Simulation summary

Ac2La4B2N7 (C2/m)
functional: PBEsol
lowest intraband plasma frequency over all polarization directions: 0.64 eV
largest principal plasma frequency: 2.13 eV
root-mean-square band velocity at EF: 3.73 10⁵ m/s
ρλ product: 90.8 10⁻¹⁶ Ω m²
resistivity × electron MFP, best axis: 41.7 10⁻¹⁶ Ω m²
product of bulk resistivity and mean free path along the least favourable axis: 396.7 10⁻¹⁶ Ω m²

Y2C2O10S (P21212)
functional: r2SCAN
net spin moment: 0.00 μ_B/atom

NaMo6Se8 (R-3)
functional: PBEsol
average volume per atom: 20.2 Å³/atom
experiment: volume 20.66 Å³/atom (300 K, diffraction)

Li4PdCd3 (I4/mmm)
functional: PBEsol, at 300 K with vibrations
atomic volume at 300 K with phonon contributions (PBEsol): 16.44 Å³/atom

AlB2-type ScB2
functional: derived from VASP (r²SCAN) and from harmonic phonons (PBEsol)
volumetric heat capacity at 298 K (PBEsol, harmonic approximation): 2.63 MJ/(m³·K)

Ca4LaO(BO3)3 (Cm)
functional: at 0 K, r²SCAN
largest clamped electro-optic coefficient: 2.46 pm/V
clamped n³r along the optimal direction: 13.3 pm/V
largest clamped electro-optic figure of merit n³r/ε with ε along the field: 1.26 pm/V

magnesium platinum silicide MgPtSi (F-43m)
functional: r2SCAN
net spin moment: 0.00 μ_B/atom

LiSbTe2 (R-3m)
functional: HSE06+D3
optical dielectric constant: 18.70
wavenumber of the lowest optical phonon at the Γ point: 49 cm^-1
maximum zone-center phonon frequency with LO-TO splitting: 294 cm^-1

Y3SnB (Pm-3m)
functional: r2SCAN
bulk resistivity at room temperature: 74.6 uOhm cm

Sr3As11P3 (P21)
functional: r²SCAN+rVV10
net spin moment: 0.00 μ_B/atom

calcium molybdenum nitride Ca2Mo3N7 (P-421m)
functional: r2SCAN
E_form: -0.75 eV/atom

barium hafnium oxide Ba2HfO4 (Pnma)
functional: r2SCAN
remark: without LO-TO splitting
maximum zone-center phonon frequency (no LO-TO splitting): 722 cm^-1

LiAgBr2 (R-3m)
functional: HSE06
computed electronic band gap: 3.63 eV

ScVB4 (P6/mmm)
functional: r2SCAN
average volume per atom: 8.8 Å³/atom

V3Ga2Al7 intermetallic (I4/mmm)
functional: r2SCAN
density: 4.63 g/cm³
energy relative to competing phases: 14 meV/atom
cohesive energy (E_coh): 4.04 eV/atom
total DOS at the Fermi energy: 0.19 per eV per atom

Cu2BaGeSe4 (I222)
functional: r2SCAN
E_form: -0.81 eV/atom